{"compound": "2H-SnS2", "method": "r2SCAN0", "calculated band gap [eV]": 3.40, "experimental value": "band gap 2.2 eV (298 K, direct)"}
{"compound": "rock-salt RbBr", "space_group": "Fm-3m, no. 225", "method": "r2SCANh", "calculated band gap [eV]": 5.52, "experimental value": "band gap 7.4 eV (rocksalt)"}
{"compound": "CdCl2-type NiI2", "method": "r2SCANh", "calculated band gap [eV]": 2.24, "experimental value": "band gap 1.7 eV (charge-transfer gap)"}
{"compound": "Bi1 Mg2 O6 V1", "space_group": "Pnma, no. 62", "method": "r2SCAN+rVV10, corrected for spin-orbit coupling", "calculated band gap [eV]": 3.50}
{"compound": "Na2ZnGe2Se6", "space_group": "I4/mcm", "method": "r2SCANh", "calculated band gap [eV]": 2.37, "experimental value": "Na2ZnGe2Se6 (tetragonal): band gap 2.36 eV"}
{"compound": "TlSe-type TlInTe2", "system": "r2SCAN+rVV10 optimized structure", "method": "PBE0", "calculated band gap [eV]": 1.51, "experimental value": "band gap 0.86 eV (indirect)"}
{"compound": "Zn2Te3O8", "space_group": "C2/c", "method": "r²SCAN", "calculated band gap [eV]": 3.89, "experimental value": "band gap 3.75 eV (single crystal, optical absorption)"}
{"compound": "Li2 Se4 Sn1 Zn1", "space_group": "Pc, no. 7", "system": "using the r²SCAN-relaxed structure", "method": "G0W0 from r2SCAN", "calculated band gap [eV]": 3.15, "experimental value": "band gap 2.0 eV (powder, diffuse reflectance)"}
{"compound": "Sr2CdGe2OS6", "space_group": "P-421m", "system": "on the r2SCAN structure", "method": "an optimally tuned hybrid with spin-orbit coupling", "calculated band gap [eV]": 4.50, "experimental value": "band gap 3.13 eV (tetragonal)"}
{"compound": "Zn2PN3", "space_group": "Cmc21", "method": "OFR2", "calculated band gap [eV]": 2.60, "experimental value": "band gap 3.7 eV (powder, diffuse reflectance)"}
{"compound": "K2CuIn3Se6", "space_group": "C2/c", "method": "GGA-PBE", "calculated band gap [eV]": 0.64}
{"compound": "B6 Br1 K3 O10", "space_group": "R3m, no. 160", "system": "using the r²SCAN-relaxed structure", "method": "G0W0 from r2SCAN", "calculated band gap [eV]": 8.58}
{"compound": "Ag7 P3 Pb1 S12", "space_group": "P21/c, no. 14", "method": "r2SCANh", "calculated band gap [eV]": 2.70, "experimental value": "Ag7 P3 Pb1 S12 (monoclinic): band gap 2.09 eV"}
{"compound": "monoclinic NaSbS2", "space_group": "C2/c", "method": "vdW-DF2", "calculated band gap [eV]": 1.07, "experimental value": "optical gap 1.73 eV (at room temperature, by diffuse reflectance, on a powder)"}
{"compound": "scheelite-type NaIO4", "method": "B3LYP", "calculated band gap [eV]": 4.13}
{"compound": "K2 S5 Sn2", "space_group": "C2/c, no. 15", "system": "r2SCAN+rVV10 optimized structure", "method": "HSE06 with spin-orbit coupling", "calculated band gap [eV]": 2.40, "experimental value": "band gap 2.36 eV (monoclinic)"}